formula	space group	system	functional	remark	result	observed
WZrSi2	Pmc21	(010) surface, 20.0 Å film	DFT-PBE	-	surface energy per unit area 1.93 J m⁻²	-
NbWTe4	No. 187	neutral tungsten-on-tellurium antisite (next to 3 W), 24-atom cell, from the pure elements	r2SCAN+rVV10	doubtful: it includes the strain energy of another functional's geometry	E_f 4.35 eV	-
ScAlN2	No. 59	-	DFT (LDA)	-	formation energy per atom -1.88 eV/atom	-
EuPtGa3	No. 42	-	MACE-MPA-0 (machine-learned potential)	-	average volume per atom 20.4 Å3/atom	-
3R-AgGaO2	-	(10-10) face, 5.2 Å film	DFT (LDA)	doubtful: it includes the strain energy of another functional's geometry	surface energy per unit area 1.57 J m⁻²	-
L10 NiFe	P4/mmm	(110) surface, 5.3 Å film	DFT-PBEsol	-	density of states within about 0.2 eV of the Fermi energy 1.015 states/eV per atom; largest on-site spin moment 2.974 μ_B	-
GaS	-	Sb substituting for S in a sheet, 1 in 18	DFT-HSE06	doubtful	electron affinity 5.56 eV	-
TiSi5C6	No. 156	neutral silicon-on-carbon antisite (site 3 of 6), 48-atom cell, from the pure elements	DFT-r2SCAN	doubtful: it includes the strain energy of another functional's geometry	E_f 2.31 eV	-
NbP	No. 187	-	DFT-PBEsol	-	average volume per atom 15.6 Å3/atom	-
L12 PdAu3	Pm-3m	-	EAM (force field)	-	elastic-constant Debye temperature TD 183.1 K	-
Si3GeSn2	No. 156	neutral tin vacancy defect (site 2 of 2), 24-atom cell	r2SCAN+SOC	-	density of states within about 0.4 eV of the Fermi energy 0.255 states/eV per atom	-
HfSnS4	No. 74	(1 1 0) face, 5.1 Å film	optB88-vdW	-	ionization potential (IP) 6.17 eV	-
CsRb3Au4	No. 123	-	DFT (LDA)	-	shear modulus (VRH average) 8.93 GPa; Young's modulus (Voigt–Reuss–Hill average) 23.62 GPa; C11 39.00 GPa; C12 7.92 GPa; C13 19.77 GPa	-
HfPtSSe3	Pm	sheet, 1 layer	PBE+D3(BJ)	-	mean nearest-neighbour distance 2.502 Å; height difference Δz between the highest and lowest atoms 3.297 Å; unit-cell parameter a 3.673 Å; b-axis lattice constant 6.059 Å	-
fcc Pd	-	neutral vacancy, 27-atom cell, from the pure elements	SevenNet-0 (machine-learned potential)	-	E_f 0.95 eV	Pd (Fm-3m): vacancy formation energy 1.85 eV (by positron annihilation)
Hg5SeTe4	Cm	(010) surface, 9.1 Å film	PBE+D3(BJ)	-	ionization potential (IP) 4.69 eV	-
PbF4	No. 139	free-standing 2D crystal, 1 layer	DFT (LDA)	-	ionization potential (IP) 10.63 eV	-
InAlO3	No. 8	-	LAK	-	conduction-band effective mass 0.30 m₀	-
BaFe2Se3	No. 62	-	DFT-PBEsol	not the ground state	unit-cell parameter a 11.60 Å; b-axis lattice constant 5.253 Å; lattice constant c 8.938 Å; crystallographic density Dx 5.925 g/cc; mean nearest-neighbour distance 2.507 Å; shortest nearest-neighbor distance 2.349 Å	a = 12, b = 5.471, c = 9.216 Å (300 K, diffraction, on the paper's own axes)
stishovite (SiO2)	No. 136	(0 0 1) face, 4.0 Å film	DFT-PBE	-	ionization potential (IP) 7.01 eV	SiO2 (amorphous): ionisation energy 9.4 eV
Ti2CoCu	No. 11	(0 1 0) face, 4.5 Å film	DFT (LDA)	-	work function 4.00 eV	-
ZrTi3Si8	No. 21	neutral titanium vacancy defect (site 1 of 2), 24-atom cell, from the pure elements	PET-OMat-S (machine-learned potential)	-	E_f 3.87 eV	-
NbWSe2Te2	No. 187	neutral tungsten vacancy defect, 24-atom cell	rev-vdW-DF2	-	average outward displacement of the defect's nearest neighbors -0.083 Å; largest displacement magnitude among host-lattice atoms 0.123 Å	-
Mg4ZnO5	No. 166	neutral magnesium vacancy defect (site 1 of 2), 40-atom cell	DFT (LDA)	doubtful: the moment doesn't fit the electron count, so bands are partly filled on this k-mesh	computed maximum bandgap in the neighbourhood of the Fermi energy 3.192 eV; computed energy gap between occupied and unoccupied states 0.000 eV	-